[revPBE] half-Heusler YNiBi (F-43m), -3% biaxial strain in the (001) plane: calculated minimum direct band gap = 0.757 eV
[r2SCAN+rVV10] antiperovskite Ca3SnO, uniaxial strain ε = +1.5% along [001] (remark: doubtful: so small a gap may close between the k-points): calculated band gap = 0.02 eV
[vdW-DF-cx] CdCl2-type cobalt chloride, uniaxial strain ε = +0.8% along [11-20]: V/N = 18.9 Å^3/atom [expt.: unstrained CoCl2 (R-3m): volume 21.09 Å³/atom (diffraction)]
[DFT-PBEsol] cubic perovskite BaMoO3 (Pm-3m, cubic): mass per unit volume = 7.237 g cm⁻³, avg. NN distance rNN = 2.172 Å, a-axis length = 4.011 Å, mean distance d_avg of the 6 nearest atoms from the Mo site = 2.006 Å [expt.: density 7.079 g/cm³ (perovskite type, X-ray cell volume), a = 4.04 Å (cubic perovskite)]
[PBE+D3] Ba3CdF8 (Pm-3m, cubic): formation enthalpy = -3.64 eV/atom
[DFT-PBEsol] PbSn3O8 (Cmmm): formation enthalpy = -1.55 eV/atom
[hybrid DFT (HSE06)] Sb2SeTe2, two-dimensional crystal, biaxial strain ε∥ = +1.2%: IP = 5.44 eV
[DFT (LDA)] In2GaP2As (P-3m1, trigonal): formation enthalpy = -0.04 eV/atom